crystal	symmetry	system	observed	functional	remark	result
chalcopyrite AgGaS2	I-42d	-	-	vdW-DF-C09	-	electron effective mass m* 0.14 m₀
Pd₅Ti₃	P4/mmm	-1.2% [100] uniaxial strain	-	EAM (force field)	-	cell volume per atom 16 A^3/atom
Co₄Ir₃	R3m	-	-	HSE06	-	computed band gap 0.0 eV
ScAgZnAl	F-43m	-	-	HSE06	-	DOS within ~0.2 eV of EF 0.257 states/eV per atom; Fermi velocity averaged over the Fermi surface 9.467 10⁵ m/s; Voigt–Reuss–Hill shear modulus 37.65 GPa; Young's modulus E in the Hill approximation 99.46 GPa; second-order elastic constant C11 117.0 GPa; second-order elastic constant C12 80.35 GPa
ZrNbTa2Ge2	P4mm	-	-	r2SCAN	-	mass density 10.67 g/cm3; mean nearest-neighbour (NN) spacing 2.725 angstrom; unit-cell parameter a 3.811 angstrom; lattice parameter c 7.408 angstrom; mean bond length between the Ta site and its 8 nearest neighbours 2.725 angstrom
Ba2MgUO6	Fm-3m	+1% biaxial strain in the (111) plane	-	HSE06+BSE	doubtful	electron–hole binding energy of the lowest direct excitonic state 1.614 eV
Br₈CdCu₄Hg	Amm2	-	-	LDA	-	cell volume per atom 25 A^3/atom
Ba2AlSnP	P21/m	-	-	SevenNet-0 (machine-learned potential)	-	Voigt–Reuss–Hill shear modulus 12.39 GPa; Young's modulus E in the Hill approximation 32.33 GPa; Poisson's ratio (Voigt–Reuss–Hill average) 0.305; aggregate compressional wave velocity VP 3.252 km s⁻¹; transverse acoustic velocity vT in polycrystalline form 1.723 km s⁻¹; θD^el 173.8 K
AlSc₆Sn	P4/mmm	+3% shear, axes [001] and [100]	-	HSE06	-	computed band gap 0.0 eV
AgBiCsRb	P2₁/m	-	-	HSE06	-	cell volume per atom 43 A^3/atom
CdCu₇	Fm3̄m	-	-	r2SCAN	-	formation energy per atom 0.1 eV/atom
PtTl2F6	P-3m1	-	-	r2SCAN	-	median optical transition energy 7.174 eV
Be₃Hg₂Se₃Te₂	Cm	-1% [010] uniaxial strain	-	SevenNet-0 (machine-learned potential)	-	cell volume per atom 24 A^3/atom
AuMg₄Rh	Cmmm	-	-	PET-OMat-S (machine-learned potential)	-	Voigt–Reuss–Hill shear modulus 20.60 GPa; Young's modulus E in the Hill approximation 55.58 GPa; Poisson's ratio (Voigt–Reuss–Hill average) 0.349; aggregate compressional wave velocity VP 3.829 km s⁻¹; transverse acoustic velocity vT in polycrystalline form 1.844 km s⁻¹; θD^el 234.9 K
CaCuO₂	Cmmm	+3% (010) biaxial strain	-	HISS	doubtful	computed minimum direct band gap 0.453 eV
F₂I₄PbRb₂	I4/mmm	-	-	SevenNet-l3i5 (machine-learned potential)	-	formation energy per atom -1.4 eV/atom
CdCu₄Y	F4̄3m	-	-	MS-PBEl	-	DOS within ~0.2 eV of EF 0.438 states/eV per atom
Cd₂HgSe₄Zn	Amm2	-	-	HSE06	-	computed band gap 1.1 eV
Ga₂Hf₂Nb	P4/mbm	at the lattice parameters of Ta₂NbGa₂	-	r2SCAN	-	DOS within ~0.2 eV of EF 0.705 states/eV per atom; Voigt–Reuss–Hill shear modulus 117.1 GPa; Young's modulus E in the Hill approximation 296.7 GPa; second-order elastic constant C11 363.4 GPa; second-order elastic constant C12 136.6 GPa; second-order elastic constant C13 157.4 GPa
titanium monoselenide	P6₃/mmc	-	TiSe (phase not stated): formation enthalpy = -222 kJ/mol (298.15 K, provisional value, uncertainty 42 kJ/mol, phase homogeneity range uncertain, calorimetry)	r2SCAN	-	formation energy per atom -1.2 eV/atom
FeO₃Sb	R3c	-	-	CHGNet 0.3.0 (machine-learned potential)	not the ground state	cell volume per atom 13 A^3/atom
Sr2RuPdZn	Imm2	-	-	PBEsol	-	formation energy per atom -0.1 eV/atom
Fe₂GePY	I4mm	-1.2% [110] uniaxial strain	-	PBEsol	-	DOS within ~0.2 eV of EF 0.618 states/eV per atom; strain energy 1.918 meV/atom; σ_uniaxial (tensile > 0) -3.338 GPa
calcium acetylide	I4/mmm	-2.4% (110) biaxial strain	unstrained CaC2 (I4/mmm): a = 3.89, c = 6.38 Å, density = 2210 kg/m³ (293 K)	PBEsol	-	unit-cell parameter a 3.796 angstrom; lattice parameter c 6.193 angstrom; mass density 2.387 g/cm3; mean nearest-neighbour (NN) spacing 1.661 angstrom; minimum first-shell distance around Ca 2.468 angstrom; longest Ca bond length in the first coordination shell 2.799 angstrom